DFT results

According to PET-OMat-S (machine-learned potential), ZrWCrC [P-6m2] has an average volume per atom of 13.8 Å³ per atom.
At the EAM (force field) level, W₈Pt [I4/mmm] (at 8 GPa) shows an average volume per atom of 15.6 Å³ per atom.
According to GGA-PBEsol, Ba₄SbTe₂I [Cmme] (remark: doubtful: it relaxed to a cell whose proportions differ from the given one's by over 8%) has an average volume per atom of 42.3 Å³ per atom.
According to GGA-PBEsol, SrVF₆ [Fm3̄m] has an average volume per atom of 19.0 Å³ per atom.
According to HSE, MnCu5 [Cmmm] has an average volume per atom of 12.7 Å³ per atom.
According to rev-vdW-DF2, Ta4SeS11 [Pm] (+2% biaxial strain in the (010) plane) has an average volume per atom of 19.5 Å³ per atom.
According to MACE-MPA-0 (machine-learned potential), Hg₃SnSe₃Te [Amm2] has an average volume per atom of 26.5 Å³ per atom.
At the HSE level, Ta₂CrRu [P4/mmm] shows an average volume per atom of 15.0 Å³ per atom.
According to GGA-PBEsol, In₂GeS [Pmn2₁] (at 6 GPa) has an average volume per atom of 20.3 Å³ per atom.
According to r²SCAN, 211 MAX phase V₂AlC (-2.4% biaxial strain in the (11-20) plane) has an average volume per atom of 11.4 Å³ per atom.
At the r²SCAN level, LaRu₃Ni₂ [P6/mmm] shows an average volume per atom of 16.0 Å³ per atom.
At the PET-MAD-S 1.6 (machine-learned potential) level, Hg2Be3SSe4 [R3m] shows an average volume per atom of 21.1 Å³ per atom.
At the GGA-PBEsol level, Ru3Ni2Al5 [P2/m] (+0.75% biaxial strain in the (001) plane) shows an average volume per atom of 12.8 Å³ per atom.
According to BLYP, AgLaO₂ [R3̄m] has an average volume per atom of 20.7 Å³ per atom.
According to HSE06+D3, As₄Te₅ [P2₁/m] (at 2 GPa) has an average volume per atom of 29.7 Å³ per atom.
Experiment gives SrTiO3 (I4/mcm) a volume of 11.84 Å³/atom (diffraction). According to AM05, tetragonal SrTiO3 [I4/mcm] has an average volume per atom of 11.9 Å³ per atom.